With SevenNet-0 (machine-learned potential), we obtain for Sr2MgGa2As4 (space group C2/m) an E_f of -0.74 eV per atom. With DFT (r2SCAN), we obtain for the Zn_Fe defect in Fe2TlSe2 (space group #139) (sublattice concentration 1/10) a net spin magnetic moment per cell of 31 μ_B and a largest local spin magnetic moment μ_spin of 3.224 μ_B. With DFT (r2SCAN), we obtain for the (110) surface of Ca4Al2N (space group I41/amd) (8.5 Å film) a surface energy of 0.97 J/m². Calculations on a neutral Zr-on-Sr antisite in Sr2ZrSnO6 (space group C2/m) (30-atom cell, from the pure elements) with DFT (PBEsol) yield a formation enthalpy of 1.92 eV. Calculations on the (11-20) facet of MgYPt4Al2 (space group #166) (thickness t = 8.6 Å) with r²SCAN+D3(BJ)-ATM yield a density of states within about 0.2 eV of the Fermi energy of 0.397 states/eV per atom. With DFT (r2SCAN), we obtain for the neutral V_Al defect (site 3 of 3) in TiRh4Al5 (space group #123) (40-atom simulation cell) a density of states within about 0.4 eV of the Fermi energy of 0.369 states/eV per atom. With PET-OMat-S (machine-learned potential), we obtain for MnNi6Ga (space group #187) a V/N of 11.3 Å³/atom. Calculations on Ag8Si (space group C2/m) with DFT (r2SCAN) yield a length of lattice vector a of 9.532 Å, a lattice constant b of 8.599 Å, a c-axis length of 4.132 Å, a density ρ of 9.683 g/cm^3, an average nearest-neighbor distance ⟨dNN⟩ of 2.834 Å and a mean bond length at the Si site for 12-fold coordination of 2.863 Å. With hybrid DFT (HSE06), we obtain for the Li_Ag defect in PdAu4Ag4 (space group #139) (sublattice concentration 1/12) a density of states within about 0.4 eV of the Fermi energy of 0.186 states/eV per atom. With DFT (r2SCAN), we obtain for Ga substituting for Al in InAlB4N6 (space group P3m1) (1 in 4) a substitution energy E_sub of 2.12 eV. With r²SCAN+rVV10, we obtain for Sc6Se5 (space group C2/m) (remark: doubtful: it includes the strain energy of another functional's geometry) an E_f of -1.64 eV per atom. With rVV10, we obtain for S substituting for Se (site 1 of 2) in Nb2MoSe2Te4 (space group P3m1) (1 in 8) (remark: doubtful: the cells may differ in a second way, such as a distortion that only some of them made, so their differences needn't come from the stated change) a substitution energy E_sub of -0.32 eV. Calculations on the neutral V_Rh defect in MgZr2Rh (space group #99) (32-atom simulation cell) with DFT (r2SCAN) yield a mean outward relaxation of the nearest neighbours around the defect of -0.029 Å and a maximum host-atom displacement Δr_max of 0.079 Å. With optB88-vdW, we obtain for a slab cut parallel to the (010) plane of KCNS (around 13 Å in thickness) a calculated direct band gap of 4.179 eV. With r²SCAN+D3(BJ), we obtain for a 2D form of Sb6S4Te5 (space group #12) (2-layer) a conduction band minimum below the vacuum level of 4.66 eV. Calculations on the neutral Al_Ru defect in LaRuPd2Al4 (space group #166) (32-atom simulation cell) with DFT (PBEsol) yield a density of states within about 0.4 eV of the Fermi energy of 0.452 states/eV per atom. Calculations on a (001) film of Sr2PdIn2 (about 11 Å thick (on the ordered crystal's own axes), with Ga for the outermost In) with DFT (r2SCAN) yield a work function of 2.78 eV. With PBEsol+SOC, we obtain for Ti3VN4 (space group #221) (remark: doubtful: it includes the strain energy of another functional's geometry) an energy relative to the composition-weighted average of TiN and VN in their Fm-3m forms of 15.58 meV/atom. With DFT-LDA, we obtain for the Sn_Ru defect (next to 8 Ru and 6 Si) in Ru5Si3 (space group #55) (sublattice concentration 1/20) a density of states within about 0.4 eV of the Fermi energy of 0.627 states/eV per atom. With MACE-MPA-0 (machine-learned potential), we obtain for PdTi (space group #11) (remark: doubtful) a V/N of 15.6 Å³/atom. Measurements on PdTi (Pm-3m) find a volume of 16.08 Å³/atom (diffraction). Calculations on the (0 1 0) facet of Pb4SnSe2Te3 (space group #8) (thickness t = 8.9 Å) with DFT (PBEsol) yield an ionization energy of 4.63 eV. Calculations on Zr substituting for Ca in CaIr2Sn2 (space group Cmme) (1 in 6) with DFT (PBEsol) yield a substitution energy E_sub of 0.59 eV. With DFT (PBEsol), we obtain for a slab cut parallel to the (010) plane of Fe2CoPt3 (t_film ≈ 11 Å, surface ∥ parent {110}_tet, Cu replacing the outermost Fe) a density of states within about 0.2 eV of the Fermi energy of 0.876 states/eV per atom, a spin polarisation of the electronic states near the Fermi level of -54.30 % and a largest local spin magnetic moment μ_spin of 3.074 μ_B. Calculations on Cu2PSe4 (space group #121) with optB86b-vdW (remark: doubtful: it includes the strain energy of another functional's geometry) yield an E_f of -0.08 eV per atom.